Calculated properties

Compound; Space group; Case; Theory; Remark; Result; experiment
MgZnTe2; R3m, #160; -; PBE; -; lowest Γ-point phonon frequency excluding acoustic modes (imaginary reported as negative) 39.75 cm-1; -
In2AlP2As; P3m1; -; SevenNet-0 (machine-learned potential); -; lowest Γ-point phonon frequency excluding acoustic modes (imaginary reported as negative) 41.62 cm-1; -
AlGaBi2; P4/mmm, #123; -; PBE; -; lowest Γ-point phonon frequency excluding acoustic modes (imaginary reported as negative) -49.58 cm-1; -
Hg5S4Te; I-4m2, #119; -; PET-MAD-S 1.6 (machine-learned potential); -; lowest Γ-point phonon frequency excluding acoustic modes (imaginary reported as negative) 18.47 cm-1; -
Ge3Sn; P2/m, #10; -; PET-OMat-S (machine-learned potential); -; lowest Γ-point phonon frequency excluding acoustic modes (imaginary reported as negative) 37.47 cm-1; -
Mg2SiGeO6; R3, #146; -; PBE; -; "lowest Γ-point phonon frequency excluding acoustic modes (imaginary reported as negative) 208.0 cm-1; mean electronic dielectric constant ε∞ 3.584; n_avg (long-wavelength limit, mean over directions) 1.893; birefringence Δn (ne − no) 0.031"; -
NiPbS2; P-3m1, #164; -; MACE-MPA-0 (machine-learned potential); doubtful: it relaxed to a cell whose proportions differ from the given one's by over 8%; lowest Γ-point phonon frequency excluding acoustic modes (imaginary reported as negative) 30.46 cm-1; -
Fe2CoPt3Ni2; Pmm2, #25; -; EAM (force field); -; lowest Γ-point phonon frequency excluding acoustic modes (imaginary reported as negative) 83.24 cm-1; -
rutile germanium oxide; -; (001)-plane biaxial strain: +2.4%; rigid-ion Morse (force field); -; lowest Γ-point phonon frequency excluding acoustic modes (imaginary reported as negative) 220.1 cm-1; -
PtNi2Fe3; P3m1; -; EAM (force field); -; lowest Γ-point phonon frequency excluding acoustic modes (imaginary reported as negative) 113.2 cm-1; -
Sc5AlN6; P2/m; -; SevenNet-l3i5+D3(BJ) (machine-learned potential); -; lowest Γ-point phonon frequency excluding acoustic modes (imaginary reported as negative) 138.5 cm-1; -
lithium nitrate (LiNO3); R-3c, #167; +0.75% [11-20] uniaxial strain; PBEsol; -; "lowest Γ-point phonon frequency excluding acoustic modes (imaginary reported as negative) 129.1 cm-1; mean electronic dielectric constant ε∞ 2.708; n_avg (long-wavelength limit, mean over directions) 1.646"; unstrained LiNO3 (R-3c): refractive index 1.735 (at 589 nm, in the basal plane)
In4PSb3; P-4m2, #115; -; PBEsol; -; lowest Γ-point phonon frequency excluding acoustic modes (imaginary reported as negative) 35.43 cm-1; -
elpasolite cesium sodium indium chloride; -; -; PBE; -; "lowest Γ-point phonon frequency excluding acoustic modes (imaginary reported as negative) 29.52 cm-1; mean electronic dielectric constant ε∞ 2.819; n_avg (long-wavelength limit, mean over directions) 1.679; birefringence Δn (ne − no) 0.000"; -
beryllium (Be); P63/mmc, #194; biaxially strained by +1.6% in the (0001) plane, cell otherwise fixed; AM05; doubtful; lowest Γ-point phonon frequency excluding acoustic modes (imaginary reported as negative) 490.6 cm-1; -
GeSi7; P-43m, #215; biaxially strained by -3.6% in the (001) plane, cell otherwise fixed; PET-MAD-S 1.6 (machine-learned potential); -; lowest Γ-point phonon frequency excluding acoustic modes (imaginary reported as negative) 123.5 cm-1; -
Sn2GePb; Pmm2, #25; -; PET-MAD-S 1.6 (machine-learned potential); -; lowest Γ-point phonon frequency excluding acoustic modes (imaginary reported as negative) 34.35 cm-1; -
hcp lutetium; -; -; WC; -; lowest Γ-point phonon frequency excluding acoustic modes (imaginary reported as negative) 74.78 cm-1; -
tin(IV) sulfide (SnS2); I-42d, #122; -; LDA; -; "lowest Γ-point phonon frequency excluding acoustic modes (imaginary reported as negative) 58.62 cm-1; mean electronic dielectric constant ε∞ 7.044"; SnS2 (P-3m1): electronic permittivity 7.6 (in the basal plane)
InMnBr3; R3m, #160; -; PBEsol; not the ground state; lowest Γ-point phonon frequency excluding acoustic modes (imaginary reported as negative) 20.49 cm-1; -
CaZnPI; R3m, #160; -; PET-MAD-S 1.6+D3(BJ) (machine-learned potential); doubtful: it relaxed to a cell whose proportions differ from the given one's by over 8%; lowest Γ-point phonon frequency excluding acoustic modes (imaginary reported as negative) 72.60 cm-1; -
Na4H3F; P4/mmm, #123; -; PBEsol; -; lowest Γ-point phonon frequency excluding acoustic modes (imaginary reported as negative) 100.7 cm-1; -
GeSc2Se2Te2; R3m, #160; -; rVV10; -; lowest Γ-point phonon frequency excluding acoustic modes (imaginary reported as negative) 31.00 cm-1; -
HfZrS2Se2; Pm, #6; uniaxial [010] strain of +2.4%, laterally clamped; PET-OMat-S+D3(BJ) (machine-learned potential); -; lowest Γ-point phonon frequency excluding acoustic modes (imaginary reported as negative) 66.23 cm-1; -
Mg2ZnO3; P-3m1, #164; (11-20)-plane biaxial strain: +0.5%; PBEsol; -; "lowest Γ-point phonon frequency excluding acoustic modes (imaginary reported as negative) 137.0 cm-1; mean electronic dielectric constant ε∞ 3.733"; -
In3GaN4; R3m, #160; -; PBEsol; -; lowest Γ-point phonon frequency excluding acoustic modes (imaginary reported as negative) 61.17 cm-1; -
GeSi3O8; C2/m, #12; (001)-plane biaxial strain: -2.4%; SevenNet-0 (machine-learned potential); -; lowest Γ-point phonon frequency excluding acoustic modes (imaginary reported as negative) 225.0 cm-1; -
hcp copper; -; (11-20)-plane biaxial strain: +1.2%; PBE; -; lowest Γ-point phonon frequency excluding acoustic modes (imaginary reported as negative) 102.8 cm-1; -
ScAlB2N4; R3m, #160; -; PET-OMAD-S (machine-learned potential); -; lowest Γ-point phonon frequency excluding acoustic modes (imaginary reported as negative) 96.09 cm-1; -
Ca2ZrPbO6; P4/mmm; -; MACE-MPA-0 (machine-learned potential); -; lowest Γ-point phonon frequency excluding acoustic modes (imaginary reported as negative) -169.1 cm-1; -
Pt3NiAl4; R3, #146; biaxially strained by +1% in the (0001) plane, cell otherwise fixed; r2SCAN; -; lowest Γ-point phonon frequency excluding acoustic modes (imaginary reported as negative) 92.87 cm-1; -
TiW; Cmmm; -; PBE; -; lowest Γ-point phonon frequency excluding acoustic modes (imaginary reported as negative) 145.6 cm-1; -